GaBAs2 (P-4m2) | LDA | calculated band gap 0.24 eV
CuRuWTi (P4mm) | PBEsol | lowest optical phonon at the zone centre (negative if imaginary) 168.0 cm⁻¹ | resistivity from phonons at 300 K (in the basal plane) 14.63 μΩ cm | resistivity from phonons at 300 K (along c) 41.32 μΩ cm | electron-phonon coupling constant λ 0.220 | electrons' mean free path at 300 K 9.523 nm
Ga2InPAs2 (I-4m2) | PBEsol | elastic Debye temperature 314.1 K
LiKTe (P4/nmm) | PBEsol (remark: without LO-TO splitting) | highest zone-center phonon 336 cm-1
Cs4I3Br (Im-3m) | PET-OMAD-S (machine-learned potential) | formation energy -1.71 eV/atom
AlTaWTi (F-43m) | PET-OMAD-S (machine-learned potential) | lowest optical phonon at the zone centre (negative if imaginary) 128.3 cm⁻¹
cubic InP (F-43m), uniaxial strain ∥ [110]: +1.2% | PBEsol | bulk modulus 65 GPa [lab value: unstrained InP (cubic, F-43m): bulk modulus 71 GPa]
B3SbAs2 (Imm2) | PBEsol | longitudinal speed of sound in a polycrystal 6.981 km/s | transverse speed of sound in a polycrystal 4.429 km/s | elastic Debye temperature 588.3 K
Ag2In3 (P-3m1) | MACE-MPA-0 (machine-learned potential) | volume 23.8 Å³/atom
3C-SiC (F-43m), at 4 GPa | PBEsol | shear modulus (Hill average) 190.4 GPa | Young's modulus (Hill average) 450.7 GPa | elastic constant C11 405.9 GPa | elastic constant C12 153.1 GPa | elastic constant C44 250.6 GPa [lab value: SiC (3C, F-43m) at ambient pressure: C11 395 GPa (single crystal); SiC (F-43m) at ambient pressure: Young's modulus 450 GPa (polycrystal, CVD, average of commercial grades); SiC (zinc blende (3C, beta), F-43m) at ambient pressure: shear modulus 192 GPa (quoted earlier experiment), C44 256 GPa (quoted earlier experiment); SiC (β, F-43m) at ambient pressure: C12 142 GPa (single crystal, 298 K)]
CuAl (P4/nmm) | rev-vdW-DF2 | volume 13.6 Å³/atom [lab value: CuAl (C2/m): volume 14.03 Å³/atom (diffraction)]
NbHfC2 (P4/mmm) | PBE | elastic constant C13 115.7 GPa | elastic constant C33 585.5 GPa | elastic constant C44 175.2 GPa | Poisson's ratio (Hill average) 0.208 | longitudinal speed of sound in a polycrystal 7.184 km/s | transverse speed of sound in a polycrystal 4.363 km/s